DFT results

FeCo$_{3}$Pd in P2$_{1}$/m by mBEEF -> density of states within about 0.2 eV of the Fermi energy 0.680 states/eV per atom, spin polarization P close to the Fermi level -53.50 %, max. atomic spin moment m$_{s}$ 3.051 μB
Fe5NiPt6 in Immm by SevenNet-l3i5 (machine-learned potential) (remark: not the ground state) -> E$_{form}$ -0.25 eV per atom
BiP in P2$_{1}$/m, under 0.5 GPa by DFT-r2SCAN -> density of states within about 0.2 eV of the Fermi energy 0.348 states/eV per atom, Fermi velocity averaged over the Fermi surface 9.502 10⁵ m/s, ΔH relative to C2/m 21.38 meV/atom
BaCa$_{3}$S$_{4}$ in Cmmm, P$\bar{1}$ ordered phase by DFT-r2SCAN -> volume 25.7 Å³ per atom
Mg$_{2}$Zn$_{2}$S$_{3}$Te in Pmmm by DFT-HSE06 -> density of states within about 0.2 eV of the Fermi energy 0.066 states/eV per atom
trigonal BaSi$_{2}$ in P$\bar{3}$m1 by DFT-PBEsol -> volume 24.4 Å³ per atom; vs measured: volume 25.20 Å³/atom (diffraction)
Mn$_{5}$Fe$_{2}$Ni$_{7}$ in P4/mmm, +3.6% biaxial strain parallel to (001) by DFT-PBEsol -> lattice strain perpendicular to the (001) planes -3.252 %
Hg$_{2}$Ge$_{2}$PAs$_{3}$ in C2, +0.5% biaxial strain parallel to (001) by DFT (LDA) -> theoretical electronic band gap 0.00 eV
In$_{2}$Al$_{3}$AsP$_{4}$ in R3m, +1.6% biaxial strain parallel to (0001) by DFT-r2SCAN -> theoretical minimum direct band gap 1.600 eV
ScMn$_{2}$Ga$_{4}$ in I4/mmm by vdW-DF-cx -> magnetization M 0.59 μB/atom
In$_{2}$O$_{2}$Te in I4/mmm, keeping the Bi$_{2}$O$_{2}$Te lattice by DFT-PBEsol -> average nearest-neighbor distance 2.488 angstrom, avg. NN distance at the In site (4 neighbors) 2.227 angstrom
TiFe2Si3 in Cmmm by DFT-PBEsol -> incompressibility 171 GPa
MgSn$_{2}$Bi$_{2}$ in R$\bar{3}$m by DFT-PBEsol -> density of states within about 0.2 eV of the Fermi energy 0.357 states/eV per atom, arithmetic mean of the Voigt and Reuss shear moduli 19.14 GPa, modulus of elasticity (Hill average) 50.07 GPa, elastic constant C$_{11}$ 74.14 GPa, elastic constant C$_{12}$ 30.84 GPa, elastic constant C$_{13}$ 33.68 GPa
CuSnSb$_{2}$ in I$\bar{4}$2d by DFT-r2SCAN -> theoretical electronic band gap 0.00 eV
TiPtIn in P6$_{3}$/mmc by PET-MAD-S 1.6 (machine-learned potential) -> incompressibility 145 GPa
HfTaS2Te2 in P3m1 by rVV10 (remark: without LO-TO splitting) -> highest-frequency Γ mode without LO–TO splitting 295 cm⁻¹
Pd$_{8}$CuAuIn$_{6}$ in I4/mmm, under uniaxial strain of -0.5% in the [100] direction by DFT-r2SCAN -> theoretical electronic band gap 0.00 eV
ZrVF$_{6}$ in I4/mmm by DFT-PBEsol -> theoretical electronic band gap 1.01 eV
SrCaY₄O₈ in Amm2 by DFT-r2SCAN (remark: doubtful) -> hole conductivity effective mass (directional harmonic mean) 1.446 m0
VPt8 in I4/mmm by PET-OMat-S (machine-learned potential) -> E$_{form}$ -0.28 eV per atom
Mg$_{8}$SeTe$_{7}$ in Pmm2, under uniaxial strain of +4.5% in the [010] direction by CHGNet 0.3.0 (machine-learned potential) -> volume 33.7 Å³ per atom
Sn$_{2}$CrTe$_{2}$F$_{2}$ in P$\bar{4}$m2, +3% biaxial strain parallel to (001) by DFT-r2SCAN (remark: not the ground state) -> theoretical electronic band gap 0.00 eV
Ag$_{7}$Co$_{3}$ in C2/m by DFT-HSE06 -> theoretical electronic band gap 0.00 eV
YAgSSe in P2$_{1}$, under 4 GPa by DFT-PBEsol -> volume 20.9 Å³ per atom